hexagonal CuAlS2 (copper aluminium disulphide) (P63/mmc), uniaxially strained by -1.2% along [11-20] / r2SCAN+D3(BJ)-ATM / atomic volume: 18 A^3/atom; vs experiment: unstrained CuAlS2 (I-42d): volume = 18.38 Å³/atom (diffraction)
YScIn2N4 (Cmmm) / GGA-PBEsol / atomic volume: 13 A^3/atom
orthorhombic Fe2Y2BC (Imma) / HSE / atomic volume: 16 A^3/atom
tetragonal intermetallic Zr2TiRh (P4/mmm) / GAM / atomic volume: 19 A^3/atom
CrRh (Pmma) / r²SCAN / atomic volume: 13 A^3/atom
MoHfTaC3 (Imm2) / PET-OMAD-S (machine-learned potential) / atomic volume: 11 A^3/atom
tetragonal ruthenium iridium nickel silicide RuIrNi2Si8 (P4/mmm) / r²SCAN / atomic volume: 14 A^3/atom
tetragonal barium zirconium nitride BaZrN2 (P4/nmm), at 12 GPa / GGA-PBEsol / atomic volume: 16 A^3/atom
tetragonal intermetallic Ta2Pd (I4/mmm) / r2SCAN+SOC / atomic volume: 17 A^3/atom
Ga5P4Sb (R3m), at 6 GPa / GFN1-xTB (tight binding) / atomic volume: 22 A^3/atom
tetragonal cesium magnesium bromide Cs2MgBr4 (I4/mmm) / GGA-PBEsol / atomic volume: 36 A^3/atom
tetragonal rubidium potassium tungsten sulfide RbK2WS4 (I-42m) / r²SCAN / atomic volume: 30 A^3/atom